DFT results

Task: estimate the HISS+SOC result for chalcopyrite ZnSnP2 (space group I-42d, no. 122).
Answer: calculated smallest valence-to-conduction band gap at the same k-point 2.048 eV
In experiments on it, the band gap is 1.6 eV (chalcopyrite).

Q: What does r2SCAN give for ZrAuCu4 (space group F-43m, no. 216) (biaxially strained by +0.8% in the (111) plane)?
A: The mean atomic volume is 14 A^3/atom.

Q: What does HSE06 give for FeCo2Pb (space group Fm-3m, no. 225)?
A: The C44 is 66.03 GPa, the maximum local spin moment is 3.368 μ_B, the ν_VRH is 0.248, the vL (polycrystal) is 3.903 km/s, the isotropic aggregate VS is 2.259 km/s and the elastic Debye temperature θD is 306.7 K.

Task: estimate the MACE-MPA-0 (machine-learned potential) result for MgAg2GeSSe3 (space group Cm, no. 8).
Answer: mean atomic volume 26 A^3/atom